DFT (PBEsol) run on Sc2ZnSi [P4/mmm], at 3 GPa finished: cell parameter a = 3.304 Å, unit-cell edge length c = 6.233 Å, D_calc = 4.475 g cm⁻³, average nearest-neighbor distance ⟨dNN⟩ = 2.805 Å, shortest Si–neighbor distance in the first coordination shell = 2.801 Å, maximum first-shell bond length around silicon = 3.304 Å
PBE+U run on intermetallic Gd5Co6In11 [Cmmm, orthorhombic] finished: formation energy from the elements = -0.3 eV/atom
DFT (PBE) run on hafnium mononitride (HfN) [P6_3/mmc, hexagonal], biaxially strained by -1% in the (0001) plane finished: density of states N(E) averaged over approximately EF ± 0.2 eV = 0.269 states/eV per atom, energy relative to the unstrained structure = 4.716 meV/atom, average in-plane stress (σxx + σyy)/2 (tensile > 0) = -6.362 GPa
revPBE run on gold magnesium arsenide (AuMg4As3) [P-6m2, hexagonal] finished: formation energy from the elements = -0.3 eV/atom
PBE+D3 run on intermetallic Li3Au [Fm-3m, cubic] finished: min. optical phonon freq. at Γ (imag. as negative) = 204.4 cm⁻¹
Stillinger-Weber (force field) run on ordered ZnS0.5Te0.5 [P3m1, trigonal], under biaxial strain of -2.25% in the (11-20) plane, other dimensions fixed finished: min. optical phonon freq. at Γ (imag. as negative) = 84.19 cm⁻¹
DFT (PBEsol) run on sodium gallium telluride (NaGaTe2) [I4/mcm, tetragonal] finished: min. optical phonon freq. at Γ (imag. as negative) = 60.59 cm⁻¹
GFN1-xTB (tight binding) run on Ge3SiC [R3m, rhombohedral] finished: elastic constant C44 = 35.66 GPa, νH = 0.361, Vickers hardness predicted by an empirical model = 3.952 GPa, longitudinal acoustic velocity (polycrystalline average) = 5.218 km s⁻¹, S-wave velocity of the polycrystalline material = 2.436 km s⁻¹, elastic Debye temperature θD = 303.8 K
optB88-vdW run on ScAl3C3 [P63/mmc] (remark: doubtful: the gap is so narrow that the bands may be crossed or inverted) finished: calculated smallest valence-to-conduction band gap at the same k-point = 1.461 eV
DFT-LDA run on ScV2N2Cl [P-6m2, hexagonal] finished: density of states N(E) averaged over approximately EF ± 0.2 eV = 0.747 states/eV per atom
DFT (PBE) run on strontium zirconium oxide (SrZrO3) [Amm2, orthorhombic] finished: formation energy from the elements = -3.3 eV/atom [experiment: SrZrO3 (Pnma): formation enthalpy -1767.3 kJ/mol (298 K)]
DFT (PBE) run on copper lead oxide (Cu2PbO2) [C2/c, monoclinic], biaxially strained by -0.75% in the (001) plane finished: V/N = 16 Å3/atom [experiment: unstrained Cu2PbO2 (C2/c): volume 15.08 Å³/atom (diffraction)]
DFT (PBE) run on intermetallic TiNbAl2 [P4/mmm, tetragonal] finished: D_calc = 4.889 g cm⁻³, average nearest-neighbor distance ⟨dNN⟩ = 2.835 Å, cell parameter a = 2.835 Å, unit-cell edge length c = 8.226 Å, avg. NN distance at the Nb site (12 neighbors) = 2.872 Å
GFN1-xTB (tight binding) run on V5NbC3N3 [P3m1] (remark: without LO-TO splitting) finished: highest-frequency Γ mode without LO–TO splitting = 593 cm⁻¹
HSE06@PBE run on BeBrCl [Ima2, orthorhombic] finished: calculated Eg = 7.0 eV
DFT (PBEsol) run on scandium lead niobium oxide (ScPb2NbO6) [Pmm2, orthorhombic], biaxially strained by -2% in the (010) plane finished: directional harmonic mean hole mass ⟨1/mh*⟩⁻¹ = 0.482 m0, energy relative to the unstrained structure = 8.780 meV/atom, average in-plane stress (σxx + σyy)/2 (tensile > 0) = -5.109 GPa
DFT-LDA run on CrMnTe2 [Pmma], started as Pmc21 finished: calculated Eg = 0.0 eV
PET-OMat-S+D3(BJ) (machine-learned potential) run on Heusler TiFe2Sn, [001]–[110] shear strain: +1.12% finished: energy relative to the unstrained structure = 0.618 meV/atom, shearing stress = 1.340 GPa
DFT (PBEsol) run on ordered Ca0.5Sr0.5O [P4/mmm, tetragonal] finished: D_calc = 3.842 g cm⁻³, average nearest-neighbor distance ⟨dNN⟩ = 2.428 Å, cell parameter a = 4.594 Å, unit-cell edge length c = 3.270 Å, avg. NN distance at the Sr site (4 neighbors) = 2.297 Å
DFT (PBE) run on intermetallic EuTl2 [P6_3/mmc, hexagonal] finished: maximum spin magnetic moment on a single atom = 6.821 μ_B
GW (G₀W₀@PBE) run on AlBN2 [R3m, rhombohedral], biaxially strained by +1% in the (0001) plane finished: calculated Eg = 4.7 eV
PET-OMat-S (machine-learned potential) run on dicalcium ruthenate (Ca2RuO4) [Cmce, orthorhombic], biaxially strained by -2% in the (001) plane finished: energy relative to the unstrained structure = 6.494 meV/atom, average in-plane stress (σxx + σyy)/2 (tensile > 0) = -4.180 GPa
PBE0@PBE run on arsenic(III) telluride (As2Te3), 2D form, biaxially strained in plane by +0.8% finished: calculated smallest valence-to-conduction band gap at the same k-point = 1.744 eV
r2SCAN meta-GGA run on Co3C [Pnma] finished: D_calc = 8.678 g cm⁻³, average nearest-neighbor distance ⟨dNN⟩ = 1.945 Å, cell parameter a = 4.908 Å, lattice parameter b = 6.639 Å, unit-cell edge length c = 4.435 Å, avg. NN distance at the Co site (2 neighbors) = 1.959 Å [experiment: density 8.4 g/cm³, a = 4.993, b = 6.707, c = 4.444 Å (diffraction reference data, on the paper's own axes)]
DFT-LDA run on MgZnAsI [P3m1, trigonal] finished: calculated smallest valence-to-conduction band gap at the same k-point = 0.481 eV
DFT (PBEsol) run on ordered MoS0.5Se1.5, 2D form, +2% in-plane uniaxial strain perpendicular to the shortest lattice vector, other dimensions fixed finished: energy relative to the unstrained structure = 4.138 meV/atom, 2D uniaxial stress σ (positive in tension) = 2.310 N/m
PET-OMat-S (machine-learned potential) run on Cs2CdSe2O6 [R-3m], +1.5% biaxial strain in the (10-10) plane finished: energy relative to the unstrained structure = 1.339 meV/atom, average in-plane stress (σxx + σyy)/2 (tensile > 0) = 0.691 GPa
DFT (PBE) run on GaSc3O6 [R-3] (remark: without LO-TO splitting) finished: highest-frequency Γ mode without LO–TO splitting = 624 cm⁻¹
DFT (PBE) run on PtPdNi2Si4 [Pm], -1% biaxial strain in the (001) plane finished: cell parameter a = 5.357 Å, lattice parameter b = 3.438 Å, unit-cell edge length c = 5.937 Å, D_calc = 8.066 g cm⁻³, average nearest-neighbor distance ⟨dNN⟩ = 2.358 Å, shortest Pd–neighbor distance in the first coordination shell = 2.349 Å
PBE+D3(BJ) run on AlAsS2Se2 [P-4, tetragonal] (remark: doubtful: the differences between the cells may be largely numerical noise or rounding) finished: conduction-band effective mass = 0.73 m0
SevenNet-l3i5 (machine-learned potential) run on intermetallic FeRu [P4/mmm, tetragonal], uniaxial ε_[100] = +1%, ε⊥ = 0 (remark: without LO-TO splitting) finished: highest-frequency Γ mode without LO–TO splitting = 291 cm⁻¹
PBE+U run on BaGdSi4N7 [P6_3mc, hexagonal] finished: V/N = 12 Å3/atom